Calculations on Na2In2GeSe6 in Cc, no. 9 (on the r2SCAN+rVV10 structure) with mTASK yield a calculated least direct gap of 2.69 eV. As measured, it has a band gap of 2.47 eV (monoclinic).
With r²SCAN0, we obtain for delafossite CuGaO2 in R-3m, no. 166 a calculated least direct gap of 5.02 eV. Measurements on CuGaO2 (Pna21) find a band gap of 1.47 eV (powder, diffuse reflectance absorption edge).
Calculations on rhombohedral As with r²SCANh (remark: it relaxed far from the starting structure) yield a calculated least direct gap of 1.77 eV. In the lab, As (Cmce) shows a band gap of 0.29 eV (quoted from a scanning tunnelling study).
With HSE06, we obtain for 3R-AgGaO2 a calculated least direct gap of 3.45 eV. When AgGaO2 (β, Pna21) is measured, the band gap is 2.1 eV.
Calculations on K3SmAs2S8 in C2/c, no. 15 with RPBE (remark: 4f levels left out) yield a calculated least direct gap of 1.93 eV. Measurements on K3SmAs2S8 (C2/c) find a band gap of 2.2 eV (UV/vis/NIR spectroscopy).
With HSE06, we obtain for corundum-type Ti2O3 in R-3c, no. 167 a calculated least direct gap of 1.85 eV.
With r²SCAN-L, we obtain for BeI2 in I41/acd a calculated least direct gap of 4.41 eV.
With r²SCAN+D3, we obtain for Bi2Hg3S2Cl8 in C2/m, no. 12 a calculated least direct gap of 3.47 eV. Experiment gives it a band gap of 3.26 eV (optical measurement).
Calculations on Rb2In2(Te4O10)(TeO3)2 in P-1 (on the r2SCAN structure) with G0W0@r²SCAN, plus r²SCAN's shift by spin-orbit coupling yield a calculated least direct gap of 5.20 eV.
Calculations on filled skutterudite CeFe4P12 in Im-3, no. 204 (on the r2SCAN structure) with HSE06 yield a calculated least direct gap of 1.51 eV. When it is measured, the band gap is 0.1 eV (filled skutterudite, NMR).
Calculations on chalcopyrite ZnGeAs2 (on the r2SCAN structure) with HISS yield a calculated least direct gap of 1.39 eV. Experiment gives ZnGeAs2 (I-42d) a band gap of 1.15 eV.
Calculations on rock salt SrS in Fm-3m, no. 225 (on the r2SCAN+rVV10 structure) with QSGW yield a calculated least direct gap of 5.63 eV. Experiment gives it a smallest direct gap of 4.83 eV (NaCl type, single crystal, 2 K, direct gap at X point).
With HSEsol, we obtain for AgPd(IO3)3 in P-1, no. 2 a calculated least direct gap of 3.52 eV.
With HSE06, we obtain for antifluorite Mg2Pb a calculated least direct gap of 0.61 eV.
With PBE0, we obtain for triclinic TlSbS2 (on the r2SCAN+rVV10 structure) a calculated least direct gap of 2.51 eV. As measured, TlSbS2 (P-1) has a smallest direct gap of 1.69 eV (300 K, reflectivity).
With PBE0, we obtain for CsSmCdSe3 in Cmcm, no. 63 (remark: 4f levels left out) a calculated least direct gap of 3.66 eV. Measurements on CsSmCdSe3 (Cmcm) find a band gap of 2.47 eV (single crystal, (010) face).
With QSGW, we obtain for β-SrCN2 in R-3m, no. 166 (on the r2SCAN structure) a calculated least direct gap of 7.68 eV.
Calculations on beta-RuP4 (on the r2SCAN structure) with PBE0 yield a calculated least direct gap of 2.80 eV. When it is measured, the band gap is 0.64 eV (h, triclinic, powder, 400 to 550 K, thermal gap, twice the resistivity activation energy, resistivity vs temperature).
With vdW-DF3-opt2, we obtain for Sc3CrO6 in R-3 a calculated least direct gap of 1.84 eV.
With rVV10, we obtain for Cs2HgSn3Se8 in P212121 a calculated least direct gap of 0.67 eV. Measurements on Cs2HgSn3Se8 (P212121) find a band gap of 1.96 eV (orthorhombic).
With mTASK, we obtain for chalcopyrite MgSiP2 (on the r2SCAN structure) a calculated least direct gap of 2.51 eV. In the lab, MgSiP2 (I-42d) shows a band gap of 2.34 eV (chalcopyrite, UV-vis-NIR transmittance).
Calculations on β-Ga2Se3 in Cc, no. 9 (on the r2SCAN structure) with DD-r²SCANH with spin-orbit coupling yield a calculated least direct gap of 2.37 eV. Experimentally, it has a band gap of 1.98 eV (β, 300 K, electrical).
With PBE0, we obtain for RbAg2SbS4 in P3221 (on the r2SCAN+rVV10 structure) a calculated least direct gap of 2.51 eV.
With B3LYP, we obtain for bertrandite (Be4Si2O7(OH)2) a calculated least direct gap of 8.06 eV.
With DD-RSH-CAM, we obtain for Li2SiO3 in Cmc2_1, no. 36 (on the r2SCAN structure) a calculated least direct gap of 10.20 eV.
With HSE06 with spin-orbit coupling, we obtain for Tl2TeI6 in P2_1/c, no. 14 (on the r2SCAN+rVV10 structure) a calculated least direct gap of 1.87 eV. When it is measured, the optical gap is 1.47 eV (optical).
Calculations on B1 RbI (on the r2SCAN+rVV10 structure) with QSGW yield a calculated least direct gap of 7.39 eV. Experiment gives it a band gap of 6.3 eV (rock salt, mostly low-temperature values).
With r²SCAN+rVV10, we obtain for LiGdF4 in I41/a a calculated least direct gap of 6.60 eV.
Calculations on Ag3CuS2 in I4_1/amd, no. 141 (on the r2SCAN structure) with LC-ωPBE yield a calculated least direct gap of 5.63 eV. In the lab, it shows an optical gap of 1.05 eV (jalpaite, I41/amd, optical reflectance).
With optB88-vdW, we obtain for ceria (CeO2) in Fm-3m a calculated least direct gap of 1.90 eV. When it is measured, the smallest direct gap is 3.27 eV (cubic fluorite, powder, UV-vis absorption).
With r²SCAN0, we obtain for In2Te3 in Imm2 a calculated least direct gap of 1.91 eV. When In2Te3 (F-43m) is measured, the smallest direct gap is 1.14 eV (298 K).
Calculations on CsSmGeSe4 in P2_12_12_1, no. 19 (on the r2SCAN+rVV10 structure) with G0W0@r²SCAN (remark: 4f levels left out) yield a calculated least direct gap of 3.25 eV. In the lab, it shows a band gap of 2.2 eV (orthorhombic).